{"compound": "N2IBrCl2", "space_group": "P-1", "method": "HSE06+D3(BJ)", "theoretical electronic band gap [eV]": 2.70}
{"compound": "In3AlP4", "space_group": "R3m", "system": "on the lattice of In3AlAs4", "method": "PBEsol", "theoretical electronic band gap [eV]": 0.41, "measured": "In3AlP4 (alloy, P63mc): band gap = 2.05 eV (nanostructure, 300 K, cathodoluminescence)"}
{"compound": "Ba3SrH6Br2", "space_group": "Cm", "method": "PBEsol", "theoretical electronic band gap [eV]": 1.91}
{"compound": "Sc2MnFeAu8", "space_group": "I4/mmm", "method": "HSEsol", "theoretical electronic band gap [eV]": 0.00}
{"compound": "diamond-cubic Ge", "space_group": "Fd-3m", "method": "LDA", "theoretical electronic band gap [eV]": 0.00}
{"compound": "In4AlGaP2As4", "space_group": "Cm", "method": "HSE06", "theoretical electronic band gap [eV]": 0.96}
{"compound": "Rb4Au4Se2TeS", "space_group": "Imm2", "system": "at 4 GPa", "method": "HSE06", "theoretical electronic band gap [eV]": 2.49}
{"compound": "BaIrRhB2", "space_group": "F222", "method": "vdW-DF-cx", "theoretical electronic band gap [eV]": 0.00}
{"compound": "ScAl3N4", "space_group": "P3m1", "method": "GLLB-SC", "theoretical electronic band gap [eV]": 5.30}
{"compound": "Sr3As2", "space_group": "P-3m1", "method": "N12", "theoretical electronic band gap [eV]": 0.43}
{"compound": "LaAu4ZnIn", "space_group": "I-4m2", "system": "on the lattice of SrAu4ZnIn", "method": "HSE06", "theoretical electronic band gap [eV]": 0.00}
{"compound": "Au3Zn", "space_group": "P63/mmc", "method": "HSE06", "theoretical electronic band gap [eV]": 0.00}